Crystal, Space group, System, Method, Remark, Result, experiment
Ca3BN3, P4/mmm, "(110) surface, 7.6 Å film", PBE, -, surface energy σ 0.58 J m⁻², -
GaInS2, -, "neutral missing In atom (V_In) in a sheet, 36-atom supercell, referenced to the pure elements", r2SCAN+D4, doubtful: it includes the strain energy of another functional's geometry, energy of formation 3.15 eV, -
LiNaClBr, R3m, "neutral missing Br atom (V_Br), calculated in a cell of 28 atoms", SCAN, -, total spin moment ms of the cell 1 μ_B; maximum atom-resolved spin moment 0.019 μ_B, -
2H-WTe2, -, "2D sheet, 2 monolayers", PBE, -, calculated electronic band gap 1.05 eV, "WTe2 (1T' monolayer, Pmn21): band gap 0.06 eV (monolayer, film, ARPES)"
ZnMgCl4, P-4m2, "Se dopant on a Cl site (Se_Cl) (next to 2 Zn), doped with 3.12% selenium", rev-vdW-DF2, -, total spin moment ms of the cell 1.002 μ_B; maximum atom-resolved spin moment 0.510 μ_B, -
Al4Ni3(001), C2/m, slab thickness = 13.6 Å, PBEsol, -, surface energy σ 1.62 J m⁻², -
4H-SnS2, -, "2D sheet, 4 monolayers", PBEsol+D3(BJ), doubtful, E_vac − E_CBM 5.46 eV, SnS2 (P-3m1): electron affinity 4.2 eV
GaW4S8(001), F-43m, slab thickness = 9.8 Å, PBE, -, calculated electronic band gap 0.00 eV, -
FeTaO4, P21/c, "neutral Ta vacancy, 36-atom cell", WC, doubtful, total spin moment ms of the cell 0.333 μ_B; maximum atom-resolved spin moment 3.264 μ_B, -
LaSi2TaO8, I-4m2, -, PBEsol, -, c13 123.4 GPa; c33 446.5 GPa; c44 60.96 GPa, -
IrPdGe, P4/nmm, -, PBEsol, -, density of states within about 0.4 eV of the Fermi energy 0.657 states/eV per atom, -
NiIrSi2(100), Pmn2_1, slab thickness = 7.0 Å, PBE, -, density of states within about 0.2 eV of the Fermi energy 0.510 states/eV per atom, -
alpha-quartz GeO2, -, -, rigid-ion Morse (force field), -, average volume per atom 16.6 Å³ per atom, volume 13.53 Å³/atom (diffraction)
NbW2CN2, C2, "neutral N interstitial, 24-atom cell, from the pure elements", PET-OMat-S (machine-learned potential), -, energy of formation 3.87 eV, -
Au, Cmcm, at a (11-20) biaxial strain of +0.8%, MS2, doubtful, density of states within about 0.4 eV of the Fermi energy 0.289 states/eV per atom, -
NbW2MoS8, P-6m2, -, optB86b-vdW, doubtful, density of states within about 0.4 eV of the Fermi energy 0.189 states/eV per atom, -
Zn2NCl(010), Pna2_1, slab thickness = 10.9 Å, PBEsol, -, E_vac − E_CBM 4.15 eV, -
Ti3S5Se, -, "neutral missing S atom (V_S) (site 2 of 5) in a sheet, 27-atom supercell, referenced to the pure elements", PBEsol, -, energy of formation 2.06 eV, -
Ge3SnSi2N8, Pm, -, MACE-MPA-0 (machine-learned potential), -, Hill-averaged shear modulus GH 66.93 GPa; E_Hill 174.5 GPa; largest normal-mode wavenumber at the simulation cell's Brillouin-zone center 868.5 cm⁻¹; mixing enthalpy with respect to Pm Ge3Si3N8 and Pm Ge3Sn3N8 35.33 meV/atom, -
o-RuZrP, -, -, PBEsol, -, average volume per atom 15.0 Å³ per atom, -
Al3InGa2N6, P1, "Mn substituting for Al (site 2 of 3), 1 in 9", PBE, -, substitutional energy 3.39 eV, -
Ga2CuSiN4, P-6m2, "Sb dopant on a Si site (Sb_Si), 1 in every 4 substituted", PBEsol, -, density of states within about 0.4 eV of the Fermi energy 0.102 states/eV per atom, -
Pd2Si, P-62m, -, PBEsol, -, ΔEf -0.76 eV atom⁻¹, formation enthalpy -240.2 kJ/mol
GaP, -, -, HSE06@PBE, -, calculated min. direct gap 2.763 eV, smallest direct gap 2.78 eV (E0 end point of the alloy series)
Mn2KAs2, I4/mmm, "Co dopant on a Mn site (Co_Mn), 1 in every 10 substituted", PBE, -, substitutional energy 0.11 eV, -
NaKH2, -, "slab cut parallel to the (110) plane, roughly 10 Å in thickness, a {100} face of the cubic parent, outermost potassium substituted with thallium", LDA, -, E_vac − E_CBM 2.30 eV, -
SnGeO4(010), Cmmm, slab thickness = 13.3 Å, LDA, doubtful: it includes the strain energy of another functional's geometry, surface energy σ 1.34 J m⁻², -
CsCl-type ZnTi(110), -, slab thickness = 6.6 Å, MACE-MPA-0 (machine-learned potential), -, surface energy σ 1.73 J m⁻², -
Pt, -, -, PBEsol, -, average volume per atom 15.0 Å³ per atom, volume 15.08 Å³/atom (diffraction)
PbSnBa2O6, I4/m, -, SevenNet-l3i5 (machine-learned potential), -, average volume per atom 15.6 Å³ per atom, -
MoSi2C3, P3m1, "In substituting for Si (site 4 of 4), 6.25% In", MS2, -, density of states within about 0.4 eV of the Fermi energy 0.305 states/eV per atom, -
GaInSeTe, R3m, "2D sheet, 4 monolayers", PBE+D3(BJ), -, nearest-neighbor distance averaged over all atoms 2.635 Å; distance between the outermost atomic planes 30.02 Å; average interlayer spacing 8.265 Å, -